WGeSi, (110) film, about 9 Å thick, with Pt for the outermost Ge
functional: LDA
WF: 5.38 eV

vanadium silicide (VSi) (Amm2)
functional: GGA-PBE
average volume per atom: 13.2 Å3/atom

ordered GaP<sub>0.5</sub>Sb<sub>0.5</sub> (P-4m2)
functional: PBEsol0
calculated VBM–CBM gap: 1.47 eV

(10-10) Mo<sub>3</sub>CP<sub>2</sub> surface (R32), film thickness 6.2 Å
functional: GGA-PBEsol
surface energy σ: 2.51 J m⁻²

Ag10SbPS8 (Cm)
functional: SevenNet-0 (machine-learned potential)
bulk modulus: 20 GPa

cubic perovskite CsHgF<sub>3</sub> (Pm-3m)
functional: SevenNet-l3i5 (machine-learned potential)
bulk modulus: 48 GPa

ordered Nb<sub>0.5</sub>Ta<sub>0.5</sub>Si (Pmm2), As-for-Si substitution (As<sub>Si</sub>) (next to 2 Nb, 6 Si and 4 Ta), doped with 6.25% arsenic
functional: GGA-PBEsol
a: 3.229 angstrom
lattice parameter b: 3.943 angstrom
lattice constant c: 4.935 angstrom
average nearest-neighbor distance at the 12-coordinate dopant site: 2.884 angstrom
change in average atomic volume: 0.477 %

(010) ordered Sn<sub>0.5</sub>Ge<sub>0.5</sub>O<sub>2</sub> surface (Cmmm), film thickness 9.8 Å
functional: WC
electron affinity (EA): 6.25 eV

Sn<sub>2</sub>GeC (P-4m2)
functional: GGA-PBE
crystal density: 5.948 g/cc
average nearest-neighbour interatomic distance: 2.381 angstrom
mean Ge–neighbor distance (4 nearest neighbors): 2.596 angstrom
mean C–neighbor distance (4 nearest neighbors): 2.309 angstrom

(001) pyrite-type platinum diphosphide surface, film thickness 5.7 Å
functional: LDA
electron affinity (EA): 5.17 eV

gallium aluminum oxide (GaAlO<sub>3</sub>) (R-3), (11-20) surface plane, film thickness 9.8 Å
functional: GGA-PBEsol
calculated lowest direct bandgap: 2.341 eV
experiment: GaAlO3 (alloy, R-3c): band gap 6.45 eV (film, XPS energy-loss onset)

InAlCTe (R3m), (11-20) surface, 3.9 Å film
functional: LDA
remark: doubtful: it includes the strain energy of another functional's geometry
surface energy σ: 0.76 J m⁻²

VSSe (P6<sub>3</sub>mc), As-for-S substitution (As<sub>S</sub>), substitution level 1/8
functional: LDA
density of states within about 0.4 eV of the Fermi energy: 0.656 states/eV per atom
largest atomic spin magnetic moment: 0.000 μB

thallium indium gallium carbide (Tl<sub>3</sub>InGa<sub>2</sub>C<sub>3</sub>) (P-62m), (10-10) surface plane, film thickness 5.3 Å
functional: GGA-PBEsol
surface energy σ: 1.13 J m⁻²

ordered PtS<sub>1.5</sub>Te<sub>0.5</sub> (P3m1), neutral S-on-Te antisite (S<sub>Te</sub>), supercell of 24 atoms
functional: PBE+D3(BJ)
avg. 1NN radial relaxation around the defect (+ outward, − inward): -0.055 angstrom
largest host-atom relaxation distance: 0.160 angstrom

YTh<sub>3</sub> intermetallic (Pm-3m), Hf-for-Th substitution (Hf<sub>Th</sub>), substitution level 1/24
functional: r²SCAN
a: 5.041 angstrom
average nearest-neighbor distance at the 12-coordinate dopant site: 3.513 angstrom
change in average atomic volume: -1.228 %